Simulation summary

Experiment gives YCo4B (P6/mmm) a volume of 12.54 Å³/atom (diffraction).
Q: What does r2SCAN give for YCo₄B (space group P6/mmm, #191)?
A: The V/N is 12.3 A^3/atom.

Task: estimate the r²SCAN+rVV10 result for Ba₅O₄ (space group I4/m, #87).
Answer: real dielectric function ε1(633 nm) 2.1 and imaginary part of the dielectric constant at a wavelength of 633 nm 0.84

Q: What does HSE06 give for TlRe₃S₄Cl₂ (space group P1̄, #2)?
A: The computed direct gap Eg^dir is 2.61 eV, the computed Eg^SOC is 2.39 eV and the computed minimum direct band gap with spin-orbit coupling is 2.49 eV.

Task: estimate the r²SCAN+rVV10 result for Ca₂SnBi₆ (space group C2/m, #12).
Answer: first-neighbor distance r(Bi–Bi) 3.01 Å, dNN(Sn–Bi) 3.30 Å and dNN(Ca–Bi) 3.34 Å

Task: estimate the r2SCAN result for double perovskite barium lutetium tantalate.
Answer: computed direct gap Eg^dir 3.96 eV and computed Eg^SOC 3.73 eV

Q: What does r2SCAN give for WPd6Ga (space group P4/mmm)?
A: The average interband contribution to Im(ε) in the 800–2500 nm range is 41.

Q: What does r2SCAN give for IrZn₃ (space group P6₃/mmc, #194)?
A: The real dielectric function ε1(633 nm) is -6.3 and the imaginary part of the dielectric constant at a wavelength of 633 nm is 13.

Q: What does r²SCAN+U+rVV10 give for CaMn5Br12 (space group C2/m)?
A: The magnetic moment per atom is 0.28 μ_B/atom.

Q: What does r2SCAN give for NdPd2Si (space group Pnma)?
A: The formation energy from the elements is -0.94 eV per atom.

Q: What does r2SCAN give for Pd₂PtAgAu₄ (space group P4/mmm, #123)?
A: The formation energy from the elements is -0.07 eV per atom.

Task: estimate the HSE06 result for C₅H₁₀N₂O (space group Cc, #9).
Answer: computed energy band gap 5.53 eV

Task: estimate the r2SCAN result for Ba₂ZnGe₃ (space group P6₃/mmc, #194).
Answer: magnitude of e²qQ/h at the Zn site 32.1 MHz and highest nuclear quadrupole resonance frequency of zinc 9.63 MHz